Within rVV10, ScPbPBr2 in P-6m2 (at 1.5 GPa) is found to have a mean atomic volume of 34 Å³/atom.
Al2SeS in P-6m2 was studied in rev-vdW-DF2, where its heat of formation equals -0.9 eV atom⁻¹.
Within DFT (PBEsol), CdZn2S2Se in P3m1 ((0001) biaxial strain, ε = -1.2%) is found to have a hole effective mass (harmonic mean over directions) of 0.293 m0, an E_strain of 2.661 meV atom⁻¹ and a mean in-plane stress σ∥ (positive = tensile) of -1.450 GPa.
Within PBE+D3(BJ), TaNb3Se8 in P3m1 (remark: doubtful) is found to have a mean density of states in a window of roughly ±0.4 eV centred on EF of 0.692 states/eV per atom.
Hg6Si2O7 in C2/m (-0.5% uniaxial strain along [010]) was studied in DFT (PBEsol), where its mean atomic volume equals 17 Å³/atom. In the lab, unstrained Hg6Si2O7 (C2/m) shows a volume of 16.74 Å³/atom (diffraction).
Within r2SCAN meta-GGA, La3NbO7 in Cmcm (under uniaxial strain of -1.2% in the [100] direction) is found to have a lattice parameter a of 11.05 Å, a b of 7.596 Å, a cell length c of 7.813 Å, a mass density of 6.297 g/cm³, a ⟨dNN⟩ of 2.157 Å and a minimum first-shell coordination distance d_min of O of 1.989 Å. Experimentally, La3NbO7 (Cmcm) has a = 11.167, b = 7.629, c = 7.753 Å (diffraction, on the paper's own axes).
Nd2V2O7 in Fd-3m ((001) in-plane biaxial strain of +3%, no out-of-plane cell relaxation) was studied in DFT (PBEsol), where its ⟨dNN⟩ equals 2.038 Å, its minimum first-shell coordination distance d_min of Nd equals 2.232 Å and its longest Nd–X distance (X = first-shell neighbor) equals 2.232 Å.
Within revPBE, Ni2AsSb in Cm is found to have a mean density of states in a window of roughly ±0.4 eV centred on EF of 0.505 states/eV per atom.
Within DFT (PBE), Ag2CuSn in C2/m (pressurized to 0.5 GPa) is found to have a mean density of states in a window of roughly ±0.2 eV centred on EF of 0.280 states/eV per atom and an average electron speed at the Fermi level of 9.429 10⁵ m/s.
cubic SrTiO3 in Pm-3m (under uniaxial strain of +2% in the [001] direction) was studied in r2SCAN meta-GGA (remark: without LO-TO splitting), where its maximum zone-center phonon frequency (no LO-TO splitting) equals 543 cm-1. When unstrained SrTiO3 (cubic perovskite, Pm-3m) is measured, the highest zone-centre phonon is 546.1 cm⁻¹ (single crystal, 300 K, FTIR reflectivity).
Co4NiAl5 in P4/m ((001) biaxial strain, ε = -1.2%) was studied in TPSS, where its net magnetization equals 0.1 μB/atom.
Within MACE-MPA-0 (machine-learned potential), Y4AsO4Cl in P2/m is found to have a heat of formation of -3.1 eV atom⁻¹.
Ba2ZrSnO6 in P4/mmm was studied in rigid-ion Morse (force field), where its elastic modulus C44 equals 89.47 GPa.
Within AM05, layered hexagonal AlN (initially P63/mmc) (remark: doubtful: it includes the strain energy of another functional's geometry) is found to have a relative energy vs. the wurtzite polymorph of 88.85 meV atom⁻¹.
Within MACE-MPA-0 (machine-learned potential), AlYLu2O6 in R32 is found to have a mean atomic volume of 14 Å³/atom.
Within HSE06 hybrid DFT, SnGeSi8 in R3m ((0001) in-plane biaxial strain of +1.5%, no out-of-plane cell relaxation) (remark: doubtful: the step to a band edge, which was taken from another method's bands, may not hold here) is found to have a calculated minimum direct energy gap of 0.869 eV.
rutile GeO2 ((100) biaxial strain, ε = +1%) was studied in revPBE+D3(BJ), where its mean atomic volume equals 10 Å³/atom. Measurements on unstrained GeO2 (P42/mnm) find a volume of 9.22 Å³/atom (diffraction).
cubic HfO2 in Fm-3m was studied in HSE06@PBE, where its calculated bandgap equals 5.5 eV. As measured, HfO2 (phase not stated) has a band gap of 5.5 eV (bulk).
Within SevenNet-0 (machine-learned potential), YScFe4 in F-43m is found to have a heat of formation of -0.2 eV atom⁻¹.
cubic BAs in F-43m (-2.4% biaxial strain in the (001) plane) was studied in DFT (PBE), where its E_strain equals 16.07 meV atom⁻¹ and its mean in-plane stress σ∥ (positive = tensile) equals -7.894 GPa.
Within SevenNet-0 (machine-learned potential), Th2Cu in I4/mcm (remark: without LO-TO splitting) is found to have a maximum zone-center phonon frequency (no LO-TO splitting) of 116 cm-1.
Within DFT (PBEsol), Ti3NbN4 in Cmmm (lattice parameters set to Zr3NbN4 values) is found to have a ⟨dNN⟩ of 2.242 Å and a mean bond length between the Ti site and its 6 nearest neighbours of 2.246 Å.
Within DFT-LDA, SrCaVO4 in I4mm is found to have a heat of formation of -3.2 eV atom⁻¹.
PbZnSiS4 in R3m (pressurized to 6 GPa) was studied in PBE+D3(BJ), where its change in cell volume equals -12.46 %.
CoPdNi2 in Pmm2 ((010) biaxial strain, ε = +2.4%) was studied in DFT (PBEsol), where its mean density of states in a window of roughly ±0.2 eV centred on EF equals 1.459 states/eV per atom, its average electron speed at the Fermi level equals 2.007 10⁵ m/s, its electron spin polarization in an energy window around EF equals -78.36 %, its maximum atom-resolved spin moment equals 1.835 μ_B, its E_strain equals 13.97 meV atom⁻¹ and its mean in-plane stress σ∥ (positive = tensile) equals 7.546 GPa.
Within DFT-LDA, HfZrN2 in P-6m2 is found to have a lattice parameter a of 3.122 Å, a cell length c of 5.380 Å, a mass density of 10.89 g/cm³, a ⟨dNN⟩ of 2.243 Å, a minimum first-shell coordination distance d_min of Zr of 2.261 Å and a longest Zr–X distance (X = first-shell neighbor) of 2.261 Å.
Within MACE-MPA-0 (machine-learned potential), Cd2SSe in P3m1 (-1.5% biaxial strain in the (0001) plane) is found to have an E_strain of 3.075 meV atom⁻¹ and a mean in-plane stress σ∥ (positive = tensile) of -1.177 GPa.
Sn2VMn3O8 in C2/m was studied in PBE+U, where its maximum atom-resolved spin moment equals 4.610 μ_B.
Within r2SCAN+rVV10, As3Ga3N4Sb2 in P3m1 (pressurized to 1 GPa) is found to have a change in cell volume of -2.271 %.
Na4VO4 in I-4 was studied in DFT-LDA, where its mean density of states in a window of roughly ±0.2 eV centred on EF equals 0.205 states/eV per atom.
Within DFT (PBEsol), CoSbO4 in I-4m2 (+0.8% biaxial strain in the (100) plane) is found to have a mean density of states in a window of roughly ±0.2 eV centred on EF of 0.384 states/eV per atom, an electron spin polarization in an energy window around EF of -54.48 %, an E_strain of 1.507 meV atom⁻¹ and a mean in-plane stress σ∥ (positive = tensile) of 2.404 GPa.
Within DFT (PBEsol), TiHfCN in R3m is found to have an in-plane ρλ product of 9.628 10⁻¹⁶ Ω m² and a ρ0λ along c of 9.301 10⁻¹⁶ Ω m².